Calculated properties

## BaAl2HfO6 (space group P4/mmm)
MACE-MPA-0 (machine-learned potential) results
volume per atom: 10.8 Å³/atom

## SiC (space group P-6m2)
GGA-PBEsol results
volume per atom: 9.0 Å³/atom
experimental value: SiC (24-layer polytype, R3m): volume 10.37 Å³/atom (diffraction)